Within GGA-PBE, BaPbSr₂Hf₄O₁₂ (space group I4/mmm) is found to have a density of 8.174 g/cc, an average distance from each atom to its closest neighbor of 2.246 Å, an a-axis length of 5.894 Å, a cell parameter along the c axis of 16.68 Å, an average distance from Ba to its 12 nearest neighbors of 2.974 Å and an average distance from Pb to its 12 nearest neighbors of 2.970 Å.
A Mo dopant on a Re site (Mo_{Re}) in MgTaReZn (space group F4̄3m) (on 1 of 8 sublattice sites) was studied in PET-OMat-S (machine-learned potential), where its substitution energy E_sub equals 0.63 eV.
Within GGA-PBE, the (100) face of CoMoGe₂ (space group P2₁) (4.8 Å thin film) is found to have a DOS within ~0.2 eV of EF of 1.029 states/eV per atom.
As measured, CdS (P63mc) has a bulk modulus of 61.5 GPa. zinc-blende CdS (space group F4̄3m) was studied in GGA-PBE, where its bulk elastic modulus equals 63 GPa.
TaSnS₂Se₂ (space group P2/m) was studied in WC, where its DOS within ~0.2 eV of EF equals 0.387 states/eV per atom.
Within HSE06, a 2D sheet of Ga₃TeS₂ is found to have an electron affinity (EA) of 3.67 eV.
ScTe (space group P6₃/mmc) was studied in r²SCAN, where its DOS within ~0.4 eV of EF equals 0.617 states/eV per atom.
Within GGA-PBEsol, a F dopant on an O site (F_{O}) in ScSbO₄ (space group I4̄) (with 6.25% fluorine) is found to have an a-axis length of 6.047 Å, a cell parameter along the c axis of 8.802 Å, a doped-site bond distance d_avg, averaged over the 2 nearest neighbours of 2.157 Å and a relative change in volume per atom of 1.140 %.
Within HSE06, Ge₃Si₃N₈ (space group R3) is found to have a calculated widest gap in the density of states around EF of 4.710 eV and a calculated HOMO-LUMO gap of 4.710 eV.
Within GGA-PBEsol, the (112̄0) face of Al₅As₄Sb (space group R3m) (4.1 Å thin film) is found to have an electron affinity (EA) of 3.80 eV.
The (112̄0) face of B₂NP (space group R3m) (7.2 Å thin film) was studied in HSE06, where its IP equals 5.46 eV.
In experiments on GaAlO3 (alloy, R-3c), the band gap is 6.45 eV (film, XPS energy-loss onset). β-GaAlO3 (space group C2/m) was studied in PBE+D3, where its calculated widest gap in the density of states around EF equals 2.987 eV and its calculated HOMO-LUMO gap equals 2.987 eV.
SnSi₂Ge₃ (space group Imm2) was studied in LAK (remark: doubtful: it includes the strain energy of another functional's geometry), where its enthalpy of formation equals 0.09 eV per atom.
Within GGA-PBE, a neutral B vacancy (V_{B}) (site 2 of 4) in AlB₄P₅ (space group Cm) (30-atom supercell) is found to have a mean radial displacement of the defect's first coordination shell (positive outward) of -0.095 Å and a max. displacement of host atoms of 0.528 Å.
BaSrBi₆ (space group P4/mmm) was studied in GGA-PBEsol, where its mean atomic volume equals 31.9 Å³ per atom.
A (111)-oriented slab of NiSi₂ (thickness ≈ 9 Å, Mo substituted for the outermost Si) was studied in GGA-PBE, where its DOS within ~0.2 eV of EF equals 0.619 states/eV per atom, its spin polarisation near the Fermi level equals 81.93 % and its largest single-site spin moment (m_max) equals 1.410 Bohr magnetons.
The (110) face of rock-salt CdSe (9.9 Å thin film) was studied in GGA-PBEsol, where its DOS within ~0.2 eV of EF equals 0.214 states/eV per atom.
Within GGA-PBEsol, a Fe dopant on a Ga site (Fe_{Ga}) (site 3 of 3) in Ga₅AlAs₃Sb₃ (space group R3) (on 1 of 10 sublattice sites) is found to have a substitution energy E_sub of 1.71 eV.
SnGeSe2 (space group P21/m) was studied in LDA, where its hole conductivity effective mass (directional harmonic mean) equals 0.210 m0.
Within GGA-PBE, a neutral Li interstitial (Liᵢ) in 4H-Ge (space group P6₃/mmc) (32-atom supercell) is found to have a max. displacement of host atoms of 0.062 Å.
Experiment gives Ta5Sb4 (I4/m) a volume of 20.62 Å³/atom (293 K, diffraction). Within PET-OMAD-S (machine-learned potential), Ta₅Sb₄ (space group I4/m) is found to have a mean atomic volume of 20.5 Å³ per atom.
Within r²SCAN, S substituting for N (next to 1 Hf, 1 Nb and 4 Zr) in Hf2Zr3NbN6 (space group P2/m) (1 in 12) is found to have a DOS within ~0.4 eV of EF of 0.295 states/eV per atom.
Within PW91, a P dopant on a N site (P_{N}) (next to 6 Nb) in Nb₂WCN₂ (space group P3m1) (on 1 of 8 sublattice sites) is found to have a DOS within ~0.4 eV of EF of 0.170 states/eV per atom.
Within GGA-PBEsol, a Se dopant on a P site (Se_{P}) in cubic GaP (on 1 of 16 sublattice sites) is found to have an a-axis length of 5.454 Å, a doped-site bond distance d_avg, averaged over the 4 nearest neighbours of 2.521 Å and a relative change in volume per atom of 1.153 %.
WPdSi (space group Fmm2) was studied in GGA-PBE, where its density equals 12.15 g/cc, its average distance from each atom to its closest neighbor equals 2.562 Å and its average distance from Pd to its 10 nearest neighbors equals 2.757 Å.
A neutral C vacancy (site 3 of 3) in Ta4NbC5 (space group R-3m) (40-atom cell) was studied in r²SCAN, where its DOS within ~0.4 eV of EF equals 0.324 states/eV per atom.
Within r²SCAN+rVV10, the (001) face of LaMnSi₂ (space group Cmcm) (8.0 Å thin film) is found to have a DOS within ~0.2 eV of EF of 0.536 states/eV per atom, a spin polarisation near the Fermi level of -4.25 % and a largest single-site spin moment (m_max) of 3.367 Bohr magnetons.
Within r²SCAN, a neutral C interstitial in ThZn4 (space group I4/mmm) (under -1.5% of biaxial strain in the (001) plane, 25-atom cell, Th-rich) is found to have a formation energy E_f of 1.43 eV.
A neutral Zn vacancy (4-fold site) in NaScZn4N4 (space group P2/m) (30-atom cell, from the pure elements) was studied in GGA-PBEsol, where its formation energy E_f equals 2.28 eV.
Within r²SCAN, a neutral Cd-on-Te antisite in wurtzite CdTe (space group P63mc) (36-atom cell, Cd-rich) is found to have a formation energy E_f of 2.43 eV.
The (100) surface of GeSc2Se2Te2 (space group Imm2) (8.4 Å film) was studied in GGA-PBEsol, where its γ_surf equals 0.32 J/m^2.
A N dopant on an O site (N_{O}) (next to 3 Mg and 2 Zn) in MgZnO₂ (space group P6̄m2) (with 6.25% nitrogen) was studied in r²SCAN, where its a-axis length equals 3.485 Å, its cell parameter along the c axis equals 4.254 Å, its doped-site bond distance d_avg, averaged over the 5 nearest neighbours equals 2.058 Å and its relative change in volume per atom equals 0.248 %.